In in #139, under uniaxial strain of +1% in the [001] direction
functional: TM
calculated band gap: 0.00 eV
experiment: unstrained In (I4/mmm): band gap 0 eV (a metal, no gap)

Fe7Co2Al3 in #71, Immm ordered phase, 67% dissimilar pairs
functional: r2SCAN
calculated band gap: 0.00 eV

Ba3CaTe2Se2 in #65
functional: HSE12s
calculated band gap: 2.38 eV

GaNbO4 in C2/m, +1.5% biaxial strain in the (001) plane
functional: HSE06
calculated band gap: 5.08 eV

CsO2Cl in #63, biaxially strained by +3% in the (100) plane, cell otherwise fixed
functional: HSE06
calculated band gap: 4.40 eV

LiLuNiSi in #216
functional: PBEsol+DMFT
calculated band gap: 0.59 eV

SiSb in #160
functional: HSE06
calculated band gap: 0.55 eV

WRh4Al3 in #139
functional: WC
calculated band gap: 0.00 eV

Au5In in P2/m
functional: r2SCAN
calculated band gap: 0.00 eV

Cs3Rb2CuSbAs in #160
functional: GW (G0W0@HSE06)
calculated band gap: 1.90 eV

Mg4S2SeTe in #156, +1% biaxial strain parallel to (0001)
functional: GW (G0W0@PBE)
calculated band gap: 2.86 eV

BaSrCuO2F2 in #63
functional: r2SCAN-L
calculated band gap: 0.00 eV

Ac2SeTeH2 in #164
functional: HSE06
calculated band gap: 2.91 eV

Sn2Ge5Se7 in #166, -3% biaxial strain parallel to (0001)
functional: HSE06
calculated band gap: 0.00 eV

Zr2PtS6 in #12, 6 GPa
functional: HISS
calculated band gap: 1.65 eV

C8H14O4 in #1, 2 GPa
functional: MN12-SX
calculated band gap: 6.86 eV

AgInSeS in R3m
functional: r2SCAN
remark: doubtful: the gap is so narrow that the bands may be crossed or inverted
calculated band gap: 0.12 eV

Zr2AuNiCu2In2 in P-4m2
functional: PBEsol
calculated band gap: 0.00 eV

VCo2Ga in #123, P4/mmm ordered phase, 67% dissimilar pairs
functional: PBEsol
calculated band gap: 0.00 eV

Zr3TiSb2As2 in #164, P3m1 ordered phase, 5% dissimilar pairs
functional: BLYP
remark: doubtful: a label or description may not fit the structure that was computed
calculated band gap: 0.00 eV

Sb2AsTe in #166
functional: optB86b-vdW
calculated band gap: 0.00 eV

SbOBr in #129
functional: HSE06+D3
calculated band gap: 2.39 eV

RbKMgSnTe4 in #93
functional: HSE06
calculated band gap: 1.10 eV

CaBiSe2F in P4/nmm
functional: HSE06
calculated band gap: 0.94 eV